Experiment gives SnO2 (P42/mnm) a band gap of 3.7 eV (n-type). Calculations on rutile SnO2 with QSGW yield a least direct gap by QSGW of 4.72 eV.

Experiment gives MgWO4 (P2/c) a band gap of 4.06 eV (wolframite, monoclinic). With QSGW, we obtain for wolframite-type MgWO4 (space group P2/c) a least direct gap by QSGW of 6.51 eV.

With QSGW, we obtain for orthorhombic PdS2 (space group Pbca) a least direct gap by QSGW of 1.89 eV.

With QSGW, we obtain for SrAu2GeSe4 (space group I222) a least direct gap by QSGW of 2.35 eV.

With QSGW, we obtain for Sr2Sb2O7 (space group Imma) a least direct gap by QSGW of 5.62 eV.